Simulation summary

akimotoite (magnesium metasilicate) by DFT-PBEsol => average volume per atom 8.8 Å3/atom; vs lab value: volume 8.75 Å³/atom (diffraction)
SnSi5 (Cmc2_1) by GFN1-xTB (tight binding) => average volume per atom 24.8 Å3/atom
TiBa3S4O (R3m) by MACE-MPA-0 (machine-learned potential) => average volume per atom 30.1 Å3/atom
Cu3Au-type Mn3Ge, +2.4% axial strain in the [001] direction by LAK (remark: doubtful) => average volume per atom 16.1 Å3/atom
GeSi3C6 (Cm), external pressure of 10 GPa by DFT-HSE06 => average volume per atom 9.3 Å3/atom
GaIn3P3As (Amm2) by DFT-HSE06 => average volume per atom 25.0 Å3/atom
zinc aluminum selenide (ZnAl2Se4) (P-42m), +1.5% axial strain in the [110] direction by SevenNet-l3i5 (machine-learned potential) => average volume per atom 24.8 Å3/atom; vs lab value: unstrained ZnAl2Se4 (I-4): volume 23.58 Å³/atom (diffraction)
Sn3Cd2O8 (C2/m), external pressure of 4.5 GPa by r2SCAN0 => average volume per atom 12.8 Å3/atom